DFT results

Bi$_{2}$OS$_{2}$ (P4/nmm), nanosheet, 1 ML; PBE+D3(BJ); cleavage energy E$_{cl}$ 0.71 J m-2
W4Se7Te (P3m1), neutral W vacancy (site 1 of 4), 36-atom cell, from the pure elements; r2SCAN+rVV10; formation energy 3.45 eV
fluorite-type PtIn$_{2}$, (111) surface, film thickness 14.7 Å; DFT (PBE) (remark: doubtful: it includes the strain energy of another functional's geometry); surface energy 0.69 J m-2
rock-salt BaS (Fm-3m), (110) surface, 13.7 Å film; PBE+D3(BJ) (remark: doubtful: it includes the strain energy of another functional's geometry); surface energy 0.85 J m-2
Ga2SeS (P-3m1), neutral Ga vacancy (site 4 of 4), 48-atom cell, from the pure elements; PBE+D3(BJ) (remark: doubtful); formation energy 2.64 eV
α-cristobalite SiO2 (P41212), neutral H interstitial, 24-atom cell; SCAN; total spin magnetic moment of the cell 1 Bohr magnetons; maximum local spin moment 0.379 Bohr magnetons
orthorhombic GeS (Pnma), sheet, 2 layers; DFT (PBEsol); VBM depth below vacuum 4.95 eV [observed: GeS (orthorhombic (GeS-type, Pnma)): ionisation energy 5.7 eV (photoemission)]
ordered In$_{0.5}$Al$_{0.5}$S, nanosheet; PBE+D3 (remark: doubtful); conduction band minimum below the vacuum level 4.74 eV